DFT results

Sr2Pb3 (space group P4/mbm), (100) surface, 8.4 Å film | optB88-vdW | work function Φ 3.42 eV
ordered Ge0.5Si0.5O2 (space group P21) | DFT-LDA (remark: doubtful: it includes the strain energy of another functional's geometry) | enthalpy of formation -2.47 eV atom⁻¹
BN (space group F-43m) | rSCAN | atomic volume 5.9 Å³/atom [expt.: volume 5.91 Å³/atom (diffraction)]
Al4P2AsSb(11-20) (space group R3m), 6.0 Å thin film | revPBE+D3(BJ) | E_vac − E_VBM 5.04 eV
monoclinic BaBiO3 (space group C2/m) | DFT (PBE) | lattice parameter a 10.74 angstrom | unit-cell parameter b 6.215 angstrom | c-axis length 6.260 angstrom [expt.: a = 4.354 Å (perovskite, pseudo-cubic cell parameter of monoclinic crystal, powder x-ray diffraction, on the paper's own axes)]
HfTiTaN3(11-20) (space group P3m1), 9.2 Å thin film | DFT-LDA | avg. NN distance rNN 2.065 angstrom | film thickness (nucleus to nucleus) 7.663 angstrom | minimum nearest-neighbour distance 1.945 angstrom
Ga2AlSb3(100) (space group Imm2), 8.7 Å thin film | rVV10 | E_vac − E_VBM 4.72 eV
MnP-type PdSi(010) (space group Pnma), 6.9 Å thin film | revPBE | work function Φ 4.46 eV
Cd3Br4Cl2 (space group P-1), sheet, 1 layer | DFT-LDA | E_vac − E_VBM 7.54 eV
calcite-type ScBO3 (space group R-3c) | MACE-MPA-0 (machine-learned potential) | arithmetic mean of the Voigt and Reuss shear moduli 75.64 GPa | Young's modulus E in the Hill approximation 194.3 GPa | elastic stiffness constant C11 323.0 GPa | elastic stiffness constant C12 126.6 GPa | elastic stiffness constant C13 88.26 GPa | elastic stiffness constant C33 177.0 GPa
L11 NiCu(10-10), 5.7 Å thin film | DFT (PBEsol) (remark: doubtful) | magnetic moment 0.16 μB/atom
GeSb2Te4 (space group R3m), nanosheet, thickness 1 layer | DFT-LDA (remark: doubtful) | E_vac − E_VBM 4.77 eV
Cs2PdHgI5Cl (space group Fmm2) | DFT (PBE) | CBM effective mass 0.58 mₑ
metacinnabar (HgS) | revPBE | atomic volume 27.9 Å³/atom [expt.: volume 25.05 Å³/atom (diffraction)]
Li2TaSbO6 (space group R-3) | PW91 | CBM effective mass 0.62 mₑ
TiMoN(100) (space group I-4m2), 6.4 Å thin film | DFT (PBE) | work function Φ 3.84 eV
LiBC5 (space group Amm2) | DFT (PBEsol) | DOS near EF (about ±0.4 eV) 0.024 states/eV per atom
MoPAs (space group Cmc21), (110) surface, 12.4 Å film | r2SCAN meta-GGA | DOS near EF (about ±0.2 eV) 0.463 states/eV per atom
SnO (space group Pmn21) | DFT-LDA | calculated energy band gap 1.17 eV [expt.: SnO (P4/nmm): band gap 0.7 eV (indirect, optical absorption)]
CsRb3WSeO6 (space group P3) | PET-OMat-S+D3(BJ) (machine-learned potential) | atomic volume 24.2 Å³/atom
B5N2P3(010) (space group Imm2), 22.2 Å thin film | DFT-LDA | work function Φ 5.39 eV
A15 Mo3Re | SevenNet-0 (machine-learned potential) | Poisson's ratio νH in the Hill approximation 0.385 | longitudinal acoustic velocity (polycrystalline average) 5.777 km s⁻¹ | polycrystalline shear wave velocity 2.494 km s⁻¹ | θD^el 334.1 K [expt.: Mo3Re (alloy, Im-3m): Debye temperature 440 K (calorimetric, T³ term of the normal-state heat capacity)]
Bi2O2Se (space group I4/mmm), (101) surface, 3.7 Å film | DFT (PBEsol) | E_vac − E_VBM 5.16 eV [expt.: Bi2O2Se (I4/mmm): ionisation energy 5.1 eV (n-type, valence band level)]
InOBr (space group Pmmn), Ge_In center, 1 out of 8 | PBE+D3(BJ) | lattice parameter a 3.648 angstrom | unit-cell parameter b 4.039 angstrom | c-axis length 8.742 angstrom | ⟨dNN⟩ (dopant site, 4-fold coordination) 2.023 angstrom | relative change in volume per atom -0.756 %
Hf6TaWC8 (space group I4/mmm) | r2SCAN meta-GGA | atomic volume 12.0 Å³/atom
white tin (Sn), (100) facet, 5.9 Å thin film | PET-OMat-S (machine-learned potential) | surface energy 0.28 J/m^2 [expt.: Sn (I41/amd): mean surface energy 0.685 J/m² (at the melting point)]
alpha-quartz GeO2(0001) (space group P3221), 7.7 Å thin film | optB86b-vdW | electron affinity χ 5.88 eV
Cd2Sn2As3P (space group C2) | DFT (PBE) | mean nearest-neighbour (NN) distance of arsenic for a coordination number of 4 2.671 angstrom | mean nearest-neighbour (NN) distance of phosphorus for a coordination number of 4 2.582 angstrom
NaCl, Li_i^{0} center, 32-atom supercell | DFT (PBEsol) | calculated maximum bandgap in the neighbourhood of the Fermi energy 4.973 eV | calculated ε(lowest unoccupied) − ε(highest occupied) 0.000 eV [expt.: undoped NaCl (NaCl type, Fm-3m): band gap 8.5 eV]
BiSb3Se6, V_Se^{0} center (site 4 of 6) in a sheet, 20-atom supercell | DFT-LDA (remark: doubtful) | total magnetization of the cell 0.140 Bohr magnetons | maximum local spin moment 0.045 Bohr magnetons
ZrS2 (space group P63/mmc), sheet, 2 layers | vdW-DF | energy of cleavage 0.32 J/m^2
ferroelectric LiNbO3 (space group R3c), (11-20) surface, 10.4 Å film | HSE06@PBE | calculated energy band gap 5.04 eV [expt.: bulk LiNbO3 (R3c): optical gap 3.7 eV (single crystal)]